compound; symmetry; system; method; remark; result; measured
Au5Al; P4/mmm; -; DFT-PBEsol; -; "density of electronic states g(E) within roughly 0.2 eV on either side of the Fermi level 0.273 states/eV per atom; intraband plasma frequency ωp (isotropic average) 7.029 eV; ab-plane unscreened plasma frequency 7.386 eV; ⟨ρλ⟩ (orientational average) 11.00 10⁻¹⁶ Ω m²; basal-plane ρλ 10.15 10⁻¹⁶ Ω m²; c-axis resistivity–mean free path product 13.19 10⁻¹⁶ Ω m²"; -
tungstenite (tungsten(IV) sulfide); P63/mmc; -; rev-vdW-DF2; -; cell volume per atom 18.0 Å³ per atom; volume 17.68 Å³/atom (diffraction)
Sn3Pb3S2Se4; C2; +1% biaxial strain in the (010) plane, other dimensions held; DFT (r2SCAN); -; "mean nearest-neighbor separation 2.864 Å; shortest bond length from S to its first coordination sphere 2.726 Å; first-shell S bond distance (max.) 3.279 Å"; -
TiNi2; Cmcm; -; DFT-PBEsol; -; "density of electronic states g(E) within roughly 0.4 eV on either side of the Fermi level 0.848 states/eV per atom; Hill shear modulus 62.05 GPa; Young's modulus (Voigt–Reuss–Hill average) 168.2 GPa; highest zone-center phonon frequency of the computed cell 287.4 1/cm; VRH Poisson's ratio 0.355; polycrystalline longitudinal elastic wave velocity vl 6.003 km/s"; -
La3YO8; Cm; -; DFT-PBEsol; doubtful; harmonic mean of the directional hole effective masses 2.159 m_e; -
LuScCu2O2Se2; P4mm; -; hybrid DFT (HSE06); -; calculated min. direct gap 2.253 eV; -
In2SSe2; Imm2; -; PET-OMat-S (machine-learned potential); without LO-TO splitting; highest optical phonon frequency at Γ 326 1/cm; -
Zr3TiZn2N2; Pm; -; DFT (r2SCAN); -; "crystallographic density Dx 6.564 g/cm3; mean nearest-neighbor separation 2.307 Å; lattice constant a 5.523 Å; unit-cell edge length b 3.247 Å; cell length c 7.088 Å; interaxial angle β in the conventional cell 107.1 degrees"; -
CuCdAlSe3; Cm; on the lattice of CuCdAlS3; DFT (r2SCAN); -; calculated band-gap energy 1.27 eV; -
K2ThSnSe3S; Pm; -; DFT-PBEsol; -; heat of formation -1.32 eV/atom; -
Al2PSb; R3m; -; DFT (r2SCAN); -; cell volume per atom 24.8 Å³ per atom; -
Hf2TiS4Se2; P3m1; -; vdW-DF-C09; -; calculated min. direct gap 0.257 eV; -